formula	space group	system	theory	remark	result	expt.
Al2GaO6Sc	No. 164	-	DFT-HSE06	-	calculated minimum vertical band gap 5.207 eV	-
AgAuCl4	-	2D slab	DFT-r2SCAN	-	ionization potential 7.0 eV	-
Fr2ThI6	P-3m1	(10-10) surface, 21.8 Å film	HISS	doubtful: it includes the strain energy of another functional's geometry	specific surface energy 0.1 J/m2	-
Nb2CrFe3	R-3m	-	HSE12s	doubtful: it relaxed to a cell whose proportions differ from the given one's by over 8%	density of states within about 0.4 eV of the Fermi energy 0.703 states/eV per atom	-
Mg2Y3In	P-3m1	(11-20) surface, 10.6 Å film	DFT-r2SCAN	-	vacuum work function 3.7 eV	-
CdMgS8Zn6	No. 111	neutral V(Zn) defect (site 2 of 3), 32-atom supercell	DFT-r2SCAN	-	mean outward NN displacement Δr around the defect 0.034 angstrom; largest displacement magnitude among host-lattice atoms 0.108 angstrom	-
GaRhY(010) slab	No. 62	d_slab = 6.4 Å	DFT-r2SCAN	-	specific surface energy 1.4 J/m2	-
SSc	No. 194	-	PET-OMat-S (machine-learned potential)	-	mean atomic volume 18 Å^3/atom	SSc (Fm-3m): volume 17.23 Å³/atom (diffraction)